DFT results

monoclinic Co<sub>2</sub>WTiSi<sub>4</sub> (space group P2/m, monoclinic) | r²SCAN | formation energy -0.3 eV/atom
rhombohedral NbSi<sub>3</sub>C<sub>4</sub> (space group R3m, rhombohedral) | r²SCAN | theoretical band gap 0.0 eV
orthorhombic TiTa<sub>4</sub>Hf<sub>3</sub>Si<sub>4</sub> (space group Amm2, orthorhombic) | HSE | density of states within about 0.4 eV of the Fermi level 0.416 states/eV per atom
cubic RuHgRb<sub>2</sub>F<sub>6</sub> (space group Fm-3m, cubic) | HSE | largest spin moment on one atom 1.680 μB
Nb3Te2 (space group I4/mmm), +1.5% uniaxial strain along [110] | r2SCAN+D3(BJ) | lattice constant a 3.510 Å | lattice constant c 18.16 Å | density 7.927 g/cm³ | mean distance to the nearest neighbour 2.866 Å | shortest distance from Nb to its first shell of neighbours 2.862 Å | longest distance from Nb to its first shell of neighbours 3.015 Å
hexagonal CdCaPH (space group P6<sub>3</sub>mc, hexagonal), biaxially strained by -2% in the (0001) plane | r2SCAN-L | hole mass (harmonic mean over directions) 0.538 m_e | energy relative to the unstrained cell 5.576 meV/atom | mean in-plane stress, positive in tension -2.359 GPa
perovskite MgGeO3 (space group Pnma) | LDA (remark: doubtful: it includes the strain energy of another functional's geometry) | formation energy -2.4 eV/atom [experiment: MgGeO3 (phase not stated): formation enthalpy -1208.3 kJ/mol (298 K)]
wurtzite InAs (space group P63mc) | HSE | volume 28 Å³/atom [experiment: InAs (F-43m): volume 27.79 Å³/atom (diffraction)]
rhombohedral RuW<sub>4</sub>Nb<sub>2</sub>Ta (space group R-3m, rhombohedral) | HSE | elastic constant C33 451.6 GPa | elastic constant C44 136.6 GPa | Poisson's ratio (Hill average) 0.301 | longitudinal speed of sound in a polycrystal 5.362 km/s | transverse speed of sound in a polycrystal 2.859 km/s | elastic Debye temperature 375.9 K
monoclinic FeY<sub>2</sub>C<sub>2</sub> (space group C2/m, monoclinic), spin-paired calculation | GGA-PBEsol | density of states within about 0.2 eV of the Fermi level 0.840 states/eV per atom | energy relative to the ferromagnetic start 37.24 meV per Fe atom
beta-dichromium nitride, pressurized to 8 GPa | TASK | density of states within about 0.2 eV of the Fermi level 0.962 states/eV per atom
CoMn (space group P3m1), -2.4% biaxial strain in the (10-10) plane | GGA-PBEsol | volume 10 Å³/atom
rhombohedral Ti<sub>2</sub>ZrAl<sub>4</sub>O<sub>12</sub> (space group R-3, rhombohedral), under uniaxial strain of -1.5% in the [11-20] direction | r²SCAN (remark: doubtful) | hole mass (harmonic mean over directions) 1.955 m_e
Hf3S2Se2Te2 (space group P3m1) | r²SCAN | theoretical band gap 0.0 eV
CuHSe (space group Ama2) | PET-OMAD-S (machine-learned potential) | lowest optical phonon at the zone centre (negative if imaginary) 76.28 cm⁻¹
tetragonal Mn<sub>3</sub>Zr<sub>5</sub> (space group P4/mmm, tetragonal) | GGA-PBEsol | density of states within about 0.2 eV of the Fermi level 1.252 states/eV per atom